First-principles data

Within PBEsol, rhombohedral SrAlGaB₂O₇ in No. 146 is found to have a cell volume per atom of 14.3 Å^3/atom. ZnHg3TeSe3 in Cm was studied in r2SCAN, where its cell volume per atom equals 29.1 Å^3/atom. hexagonal MoTaAlC in No. 186 was studied in r2SCAN+SOC, where its cell volume per atom equals 13.8 Å^3/atom. monoclinic CsK₃Au₂P₂ in No. 6 was studied in r2SCAN, where its cell volume per atom equals 30.1 Å^3/atom. Within HSE06, monoclinic Au₂CdSiSe₂STe in No. 8 is found to have a cell volume per atom of 26.5 Å^3/atom. Within SevenNet-l3i5 (machine-learned potential), Ba2PtAu in Amm2 (at 1.5 GPa) is found to have a cell volume per atom of 31.5 Å^3/atom. trigonal Sn₃Ge₈C in No. 156 was studied in PBEsol, where its cell volume per atom equals 23.8 Å^3/atom. Within SevenNet-0 (machine-learned potential), monoclinic La₃NOSe₂ in No. 12 is found to have a cell volume per atom of 24.1 Å^3/atom. TiMnTe4 in P-3m1 was studied in LDA, where its cell volume per atom equals 23.7 Å^3/atom. tetragonal Ti₃Pd₂Zn in No. 99 was studied in r2SCAN, where its cell volume per atom equals 15.5 Å^3/atom. AlB2-type titanium diboride was studied in PET-MAD-S 1.6 (machine-learned potential), where its cell volume per atom equals 8.5 Å^3/atom. As measured, it has a volume of 8.55 Å³/atom (diffraction). tetragonal Ag₉Li in No. 123 was studied in HSE06 (remark: doubtful: it relaxed to a cell whose proportions differ from the given one's by over 8%), where its cell volume per atom equals 17.4 Å^3/atom. monoclinic Ti₂W₂C₃ in No. 12 was studied in HSE06, where its cell volume per atom equals 11.1 Å^3/atom. orthorhombic GaScIn₂N₄ in No. 65 was studied in r2SCAN, where its cell volume per atom equals 11.6 Å^3/atom. monoclinic Hf₆TaNbAl₄ in No. 12 was studied in HSE06, where its cell volume per atom equals 19.2 Å^3/atom. Within HSE06, Ag2CdSiSe3Te in Cm is found to have a cell volume per atom of 27.3 Å^3/atom. Within r2SCAN, alpha-quartz germania in No. 152 (+0.8% uniaxial strain along [1-100]) is found to have a cell volume per atom of 13.6 Å^3/atom. Experimentally, unstrained GeO2 (P3121) has a volume of 13.54 Å³/atom (298 K, diffraction). trigonal ordered Hf₀.₇₅Zr₀.₂₅Se₂ in No. 164 (at 4 GPa) was studied in r2SCAN+rVV10, where its cell volume per atom equals 23.1 Å^3/atom. triclinic CuAlCOCl₄ in No. 2 was studied in LDA, where its cell volume per atom equals 21.1 Å^3/atom. Measurements on it find a volume of 24.41 Å³/atom (298 K, diffraction). Within MEAM (force field), L12 titanium trialuminide (+0.5% uniaxial strain along [110]) is found to have a cell volume per atom of 16.4 Å^3/atom. Within AM05, cubic La₃SnO in No. 221 (+0.8% biaxial strain in the (001) plane) is found to have a cell volume per atom of 25.2 Å^3/atom. Within r2SCAN, monoclinic Ba₄SiGeTe₈ in No. 6 is found to have a cell volume per atom of 38.6 Å^3/atom. Within PBEsol, monoclinic Sc₂YN₃ in No. 11 is found to have a cell volume per atom of 12.2 Å^3/atom. tetragonal Ca₂La₄Sn₂PN in No. 139 was studied in MS0, where its cell volume per atom equals 29.1 Å^3/atom.